{"compound": "TiVN2", "space_group": "P-6m2", "system": "pressure: 4 GPa", "method": "DFT (LDA)", "V/N [Å^3/atom]": 8.5}
{"compound": "InB5N2Sb4", "space_group": "P3m1", "method": "DFT-PBEsol", "V/N [Å^3/atom]": 15.9}
{"compound": "ordered SnS0.2Te0.8", "space_group": "I4/mmm", "system": "uniaxial [001] strain of -0.75%", "method": "DFT-PBE", "V/N [Å^3/atom]": 31.2}
{"compound": "WP2", "space_group": "C2/m", "system": "-1.2% uniaxial strain along [001]", "method": "DFT (r2SCAN)", "V/N [Å^3/atom]": 14.6, "experimental value": "unstrained WP2 (C2/m): volume 14.60 Å³/atom (diffraction)"}
{"compound": "CoNiGeSi", "space_group": "Pmn2_1", "method": "DFT (r2SCAN)", "V/N [Å^3/atom]": 12.4}
{"compound": "ordered Ga0.25In0.75P0.5Sb0.5", "space_group": "R3m", "method": "SevenNet-l3i5 (machine-learned potential)", "V/N [Å^3/atom]": 29.8}
{"compound": "InGa3Sb4", "space_group": "P3m1", "method": "DFT-PBEsol", "V/N [Å^3/atom]": 30.1}
{"compound": "InGaAlP3", "space_group": "Imm2", "method": "DFT-PBEsol", "V/N [Å^3/atom]": 21.8}
{"compound": "Nb2CN", "space_group": "P4/mmm", "system": "-1% biaxial strain in the (001) plane", "method": "DFT (r2SCAN)", "V/N [Å^3/atom]": 10.8}
{"compound": "LiSbS3", "space_group": "R3c", "method": "DFT-PBE", "V/N [Å^3/atom]": 20.7}
{"compound": "Si3GeSn2", "space_group": "I-4m2", "method": "GFN1-xTB (tight binding)", "V/N [Å^3/atom]": 25.7}
{"compound": "antifluorite Rb2S", "space_group": "Fm-3m", "system": "-2% biaxial strain in the (001) plane", "method": "DFT (r2SCAN)", "V/N [Å^3/atom]": 38.2, "experimental value": "unstrained Rb2S (Fm-3m): volume 37.31 Å³/atom (diffraction)"}